{"compound": "orthorhombic AgTa", "space_group": "Cmmm", "system": "keeping the WAg lattice", "method": "PET-OMat-S (machine-learned potential)", "remark": "without LO-TO splitting", "highest optical phonon frequency at Γ [cm^-1]": 179}
{"compound": "trigonal AlGa₃N₃P", "space_group": "P3m1", "method": "PET-OMAD-S (machine-learned potential)", "remark": "without LO-TO splitting", "highest optical phonon frequency at Γ [cm^-1]": 649}
{"compound": "cubic tungsten trioxide", "system": "ε_[111] = +3%, uniaxial", "method": "DFT (PBE)", "remark": "without LO-TO splitting", "highest optical phonon frequency at Γ [cm^-1]": 579}
{"compound": "rhombohedral AlH₆La", "space_group": "R3̄m", "method": "MACE-MPA-0+D3(BJ) (machine-learned potential)", "remark": "without LO-TO splitting", "highest optical phonon frequency at Γ [cm^-1]": 1659}
{"compound": "tetragonal ordered SnS₀.₅Se₀.₅", "space_group": "P4/mmm", "method": "DFT (PBE)", "remark": "without LO-TO splitting", "highest optical phonon frequency at Γ [cm^-1]": 93}
{"compound": "monoclinic Ge₄PtSe₂Te₃", "space_group": "Cm", "method": "PET-MAD-S 1.6 (machine-learned potential)", "remark": "without LO-TO splitting", "highest optical phonon frequency at Γ [cm^-1]": 180}
{"compound": "MoSSe", "space_group": "P63mc", "system": "-0.8% uniaxial strain along [1-100]", "method": "DFT-LDA", "remark": "without LO-TO splitting", "highest optical phonon frequency at Γ [cm^-1]": 449, "measured": "MoSSe (P3m1): highest zone-centre phonon = 442 cm⁻¹ (film, 1 layer, 10 K, Raman)"}
{"compound": "rutile (titanium dioxide)", "method": "PW91", "remark": "without LO-TO splitting", "highest optical phonon frequency at Γ [cm^-1]": 777, "measured": "highest zone-centre phonon = 24.78 THz, or 826.6 cm⁻¹ (rutile, B2g mode, Raman scattering)"}
{"compound": "ordered GaSe₀.₅S₀.₅", "system": "isolated sheet", "method": "PET-MAD-S 1.6 (machine-learned potential)", "remark": "without LO-TO splitting", "highest optical phonon frequency at Γ [cm^-1]": 349}
{"compound": "tetragonal tin disulfide (SnS₂)", "space_group": "I4̄2d", "method": "DFT (PBE)", "remark": "doubtful: it relaxed to a cell whose proportions differ from the given one's by over 8%; without LO-TO splitting", "highest optical phonon frequency at Γ [cm^-1]": 341, "measured": "SnS2 (P-3m1): highest zone-centre phonon = 339 cm⁻¹ (single crystal, room-temperature far-infrared reflectivity)"}
{"compound": "TaCu", "space_group": "P4/nmm", "method": "EAM (force field)", "remark": "doubtful: it relaxed to a cell whose proportions differ from the given one's by over 8%; without LO-TO splitting", "highest optical phonon frequency at Γ [cm^-1]": 203}
{"compound": "Sn3Si7", "space_group": "R3m", "system": "-0.8% biaxial strain in the (0001) plane", "method": "DFT (PBEsol)", "remark": "without LO-TO splitting", "highest optical phonon frequency at Γ [cm^-1]": 472}
{"compound": "ZrTaSi", "space_group": "Pnma", "method": "MACE-MPA-0 (machine-learned potential)", "remark": "without LO-TO splitting", "highest optical phonon frequency at Γ [cm^-1]": 356}
{"compound": "monoclinic Al₂Ga₃InN₆", "space_group": "Cm", "method": "PET-MAD-S 1.6 (machine-learned potential)", "remark": "without LO-TO splitting", "highest optical phonon frequency at Γ [cm^-1]": 767}
{"compound": "hexagonal gallium nitride", "system": "+3% (0001) biaxial strain", "method": "DFT (PBEsol)", "remark": "without LO-TO splitting", "highest optical phonon frequency at Γ [cm^-1]": 655, "measured": "unstrained GaN (P63mc): highest zone-centre phonon = 692 cm⁻¹ (300 K, inelastic x-ray scattering)"}
{"compound": "monoclinic thorium titanate (ThTi₂O₆)", "space_group": "C2/m", "system": "ε_[001] = +1%, uniaxial", "method": "DFT (PBEsol)", "remark": "without LO-TO splitting", "highest optical phonon frequency at Γ [cm^-1]": 741, "measured": "unstrained ThTi2O6 (brannerite (monoclinic), C2/m): highest zone-centre phonon = 765 cm⁻¹ (ceramic, Raman spectroscopy)"}
{"compound": "RhCu3", "space_group": "Cmmm", "system": "+0.75% biaxial strain in the (001) plane", "method": "DFT (PBEsol)", "remark": "without LO-TO splitting", "highest optical phonon frequency at Γ [cm^-1]": 272}
{"compound": "trigonal ClNZn₂", "space_group": "P3m1", "system": "+2% (0001) biaxial strain", "method": "SevenNet-0+D3(BJ) (machine-learned potential)", "remark": "without LO-TO splitting", "highest optical phonon frequency at Γ [cm^-1]": 546}
{"compound": "antiperovskite InNSc₃", "space_group": "Pm3̄m", "method": "PET-MAD-S 1.6 (machine-learned potential)", "remark": "without LO-TO splitting", "highest optical phonon frequency at Γ [cm^-1]": 452}
{"compound": "LiGaOTe", "space_group": "P3m1", "method": "SevenNet-l3i5 (machine-learned potential)", "remark": "without LO-TO splitting", "highest optical phonon frequency at Γ [cm^-1]": 483}
{"compound": "hexagonal MoS₄Sn", "space_group": "P6̄m2", "system": "+2% (0001) biaxial strain", "method": "PET-OMat-S+D3(BJ) (machine-learned potential)", "remark": "without LO-TO splitting", "highest optical phonon frequency at Γ [cm^-1]": 397}
{"compound": "tetragonal KLaO₆Zr₂", "space_group": "P4/mmm", "method": "DFT (PBEsol)", "remark": "without LO-TO splitting", "highest optical phonon frequency at Γ [cm^-1]": 757}
{"compound": "tetragonal strontium zirconate (SrZrO₃)", "space_group": "I4/mcm", "system": "keeping the SrTiO₃ lattice", "method": "DFT (PBE)", "remark": "without LO-TO splitting", "highest optical phonon frequency at Γ [cm^-1]": 962}
{"compound": "Ge3Si", "space_group": "P-3m1", "system": "+1.6% uniaxial strain along [0001]", "method": "Tersoff (force field)", "remark": "without LO-TO splitting", "highest optical phonon frequency at Γ [cm^-1]": 425}